Simulation summary

Formula; Symmetry; System; Method; Remark; Computed E_g [eV]; measured
cubic ordered SrTa0.5Nb0.5O3; Fm-3m; -; PBEsol+DMFT; -; 0.0; -
MgBi2O4; C2/m; (010) surface, 6.7 Å film; r²SCAN; -; 2.7; -
WMoO6; Pm; sheet, 1 layer; PBEsol; -; 1.1; -
trigonal ZrW2O8; P-3m1; -; HSE06+D3; -; 5.0; ZrW2O8 (P213): band gap = 4.0 eV
LaRhSi2; Cmcm; (001) surface, 8.4 Å film; HSE06; -; 0.0; bulk LaRhSi2 (oC16 (CeNiSi2 type), Cmcm): band gap = 0 eV (a metal, no gap)
tetragonal ordered Hf0.5Zr0.5Pt6Ag; I4/mmm; -; PBEsol; -; 0.0; -
orthorhombic NiTi2O5; Cmcm; -; HISS; -; 4.2; -
tetragonal CaPd2Au4; I4/mmm; (101) facet, 12.7 Å film; HSE06; -; 0.0; -
monoclinic MnPSe4; C2/m; two-dimensional crystal, 1 layer; HSE06; -; 0.0; -
monoclinic ordered In0.75Ga0.25Te0.5Se0.5; Pm; two-dimensional crystal, 2 layers; rVV10; -; 0.5; -
tetragonal La2Sb; P4/nmm; (101) facet, 16.4 Å film; HSE03; -; 0.0; bulk La2Sb (I4/mmm): band gap = 0 eV (a metal, no gap)
orthorhombic WSSe; Pnnm; two-dimensional crystal, 1 layer; HSE06+D3; -; 2.3; WSSe (P3m1): optical gap = 1.84 eV (film, 1 layer, photoluminescence band centre)
LaAg2Zn2; I4/mmm; (100) surface, 6.4 Å film; HSE12s; -; 0.0; -
monoclinic CuSbS2; C2/c; (001) facet, 5.3 Å film; HSE06; doubtful; 0.9; CuSbS2 (Pnma): band gap = 1.5 eV (direct, p-type)
ZrTa2Nb3; P4/mmm; (110) surface, 4.7 Å film; PBEsol; -; 0.0; -
monoclinic Nb2O3; C2/c; (110) facet, 8.8 Å film; HISS+SOC; -; 0.0; -
orthorhombic ordered Si0.5Ge0.25Sn0.25; Ama2; (100) facet, 10.0 Å film, hydrogen-capped; HSE06; -; 1.4; -
orthorhombic ordered Re3Fe3Al1.5Ga0.5; Fmm2; -; optPBE-vdW; -; 0.0; -
Cu2SnTe3; Imm2; -; LDA; -; 0.0; -
Ti4W; P21/m; (001) surface, 6.9 Å film; HSE06; -; 0.0; -
monoclinic Mn2SnS6; C2/m; two-dimensional crystal, 1 layer; HISS; -; 1.1; -
hexagonal LaAuAs; P6_3/mmc; (11-20) facet, 4.4 Å film; HSE06; -; 0.0; -
NiSe6F2; C2/m; -; HSE06; -; 1.8; -
trigonal ordered In0.5Al0.5As0.25Sb0.75; P3m1; (11-20) facet, 8.8 Å film; HSE06; -; 1.7; -